r2SCAN+D3(BJ) run on ordered Sc₀.₅In₀.₅N (No. 166), (101̄0) surface plane, slab thickness = 3.8 Å finished: ionization potential = 4.43 eV
DFT (r2SCAN) run on MgHg₃ZnTe₅ (No. 44), (1 0 0) surface plane, slab thickness = 6.8 Å finished: E_vac − E_CBM = 3.88 eV
r2SCAN0 run on spinel CoCr2O4 (Fd-3m), neutral O vacancy, 28-atom cell finished: calculated largest Eg near the Fermi energy = 3.274 eV, calculated occupied-unoccupied gap = 3.274 eV, total spin moment ms of the cell = 12 μB, maximum spin magnetic moment on a single atom = 2.930 μB; vs observed: undoped CoCr2O4 (Fd-3m): band gap 2.5 eV (single crystal, 10 K, optical conductivity onset from reflectivity)
DFT (PBE) run on HfCoNiSi₂ (No. 119) finished: net spin moment = 0.10 Bohr magnetons per atom
DFT (r2SCAN) run on AcN (P63mc), Hf substituting for Ac, 1 in 18 finished: substitution energy = -1.12 eV
r2SCAN+D4 run on ordered Hg₀.₅Zn₀.₅Te (No. 160), (112̄0) surface plane, slab thickness = 11.1 Å (remark: doubtful: it includes the strain energy of another functional's geometry) finished: E_surf = 0.28 J/m²
rVV10 run on brucite H₂MgO₂ (No. 164), two-dimensional (2D) nanosheet, 4 layers thick finished: ionization potential = 4.61 eV
PET-MAD-S 1.6 (machine-learned potential) run on BaSrBi (Imm2), (010) surface, 8.0 Å film finished: E_surf = 0.52 J/m²
DFT (PBE) run on fluorite CdF₂ finished: a-axis lattice constant = 5.489 Å, theoretical density = 6.042 g/cm³, average nearest-neighbor distance ⟨dNN⟩ = 2.377 Å, minimum distance between any two atoms = 2.377 Å; vs observed: a = 5.389 Å (fluorite), density 6.39 g/cm³
DFT (LDA) run on CdZrO3 (R3c) finished: average volume per atom = 12.6 Å³ per atom
DFT (LDA) run on SnSb₂Te₄ (No. 166), two-dimensional (2D) nanosheet, 2 layers thick finished: ionization potential = 4.80 eV
DFT (r2SCAN) run on NbCo₂Al (No. 123), (1 1 0) surface plane, slab thickness = 7.8 Å finished: average nearest-neighbor distance ⟨dNN⟩ = 2.479 Å, film thickness (nucleus to nucleus) = 6.141 Å, minimum distance between any two atoms = 2.415 Å
r2SCAN+rVV10 run on hexagonal perovskite RbNiCl₃ finished: average volume per atom = 24.0 Å³ per atom; vs observed: volume 24.74 Å³/atom (diffraction)
DFT (LDA) run on B₆N₃AsP₂ (No. 157), (101̄0) surface plane, slab thickness = 8.7 Å finished: average nearest-neighbor distance ⟨dNN⟩ = 1.623 Å, film thickness (nucleus to nucleus) = 8.066 Å, minimum distance between any two atoms = 1.438 Å
DFT (PBE) run on HfVS₄ (No. 10) finished: net spin moment = 0.17 Bohr magnetons per atom
DFT (PBE) run on TaGe₂ (No. 180) (remark: doubtful: it includes the strain energy of another functional's geometry) finished: ΔEf = -0.20 eV per atom